Computed values

Calculations on Ni5AlTe2 (space group #139) with r²SCAN+rVV10 yield a shear modulus μ of 34 GPa and a Young's modulus E of 82 GPa.
Calculations on PdBe3Al2 (space group #194) with GGA-PBEsol yield a shear modulus μ of 101 GPa and a Young's modulus E of 243 GPa.
Calculations on Sr2TaO4 (space group #139) with r²SCAN yield a shear modulus μ of 67 GPa and a Young's modulus E of 174 GPa.
Calculations on LiMgAlF6 (space group #149) with r²SCAN yield a shear modulus μ of 60 GPa and a Young's modulus E of 148 GPa.
Calculations on LiBiS2 (space group #166) with r²SCAN yield a shear modulus μ of 26 GPa and a Young's modulus E of 67 GPa.
Calculations on LaCuO3 (space group #14) with r²SCAN+U yield a shear modulus μ of 23 GPa and a Young's modulus E of 64 GPa.
With r²SCAN, we obtain for ScRh2Ga9 (space group #87) a shear modulus μ of 33 GPa and a Young's modulus E of 89 GPa.
Calculations on Cs2RbBi2NbV2O12 (space group #15) with GGA-PBEsol yield a shear modulus μ of 24 GPa and a Young's modulus E of 60 GPa.
Calculations on Cs8HgIn10 (space group #126) with r²SCAN yield a shear modulus μ of 7 GPa and a Young's modulus E of 16 GPa.
With r²SCAN, we obtain for GaSiO3 (space group #162) a shear modulus μ of 80 GPa and a Young's modulus E of 205 GPa.
With GGA-PBEsol, we obtain for W2Tc5Ge2 (space group #156) a shear modulus μ of 91 GPa and a Young's modulus E of 247 GPa.
Calculations on CdIn2SnP4 (space group I-4) with r²SCAN yield a shear modulus μ of 33 GPa and a Young's modulus E of 85 GPa.
Calculations on RbSbTeO6 (space group #74) with r²SCAN yield a shear modulus μ of 89 GPa and a Young's modulus E of 216 GPa.
Calculations on LiScAl2 (space group #225) with r²SCAN+rVV10 yield a shear modulus μ of 35 GPa and a Young's modulus E of 89 GPa.
In experiments on TaC (Fm-3m), the shear modulus is 216 GPa (room-temperature experiment of Brown et al. 1966). In experiments on TaC (face-centered cubic, Fm-3m), the Young's modulus is 537 GPa. Calculations on TaC (space group #194) with r²SCAN yield a shear modulus μ of 224 GPa and a Young's modulus E of 550 GPa.
Calculations on Mg6Rh3Sn (space group #123) with GGA-PBEsol yield a shear modulus μ of 38 GPa and a Young's modulus E of 97 GPa.